{"compound": "wurtzite MgS", "space_group": "P63mc", "measured": "MgS (Fm-3m): volume 17.61 Å³/atom (diffraction)", "method": "optB86b-vdW", "cell volume per atom [Å³/atom]": 22.7}